compound; symmetry; case; method; remark; result; lab value
Fe1 Rh1 Zr2; P4/mmm, no. 123; -; MACE-MPA-0 (machine-learned potential); -; lowest ω_opt(Γ) (< 0 if imaginary) 83.23 cm⁻¹; -
Mg1 Se1 Sr1 Te1; R3m, no. 160; -; DFT-PBEsol; -; total (electronic + ionic) dielectric constant 15.1; -
ordered AgAl0.5Ga0.5S0.5Se1.5; P1, no. 1; -; DFT-PBEsol; -; electron band mass 0.11 m0; -
B2 O4 S1 Sc2 Se1; Cm, no. 8; -; DFT (r2SCAN); doubtful; direction-averaged hole mass m_h (harmonic mean) 0.808 m0; -
ordered Mg0.5Cd0.5AgScTe3; P1, no. 1; -; PET-OMat-S (machine-learned potential); -; formation energy -0.66 eV per atom; -
Ca1 Co2 Ga1 Si1; I4mm, no. 107; -; DFT (r2SCAN); -; lowest ω_opt(Γ) (< 0 if imaginary) 164.4 cm⁻¹; -
ordered LaAlSe0.5S1.5; Cm, no. 8; -; PET-OMat-S+D3(BJ) (machine-learned potential); -; "isotropic aggregate V_S 2.950 km s⁻¹; elastic Debye temperature θ_D 346.6 K"; -
Sn1 Ti3; Pm-3m, no. 221; +1% uniaxial deformation along [111]; rSCAN; -; electronic DOS in a window of about ±0.2 eV centered on the Fermi energy 1.243 states/eV per atom; -
ordered In0.5Ga0.5N; P3m1, no. 156; -2% uniaxial deformation along [0001]; GW (G0W0@PBEsol); -; calculated minimum vertical band gap 1.206 eV; In0.5Ga0.5N (alloy, wurtzite, P63mc): band gap 1.75 eV (film, 295 K, optical absorption)
Rb3BAs2; C2/c; +3.6% shear strain between [001] and [010]; DFT (r2SCAN); -; "strain energy per atom 1.037 meV atom⁻¹; shear stress 0.265 GPa"; -
TiZnIn2; P4/mmm; -; r2SCAN+rVV10; -; calculated VBM–CBM gap 0.00 eV; -
Al1 Mo1 O4; Cmmm, no. 65; -; DFT (r2SCAN); without LO-TO splitting; highest optical phonon frequency at Γ 864 cm⁻¹; -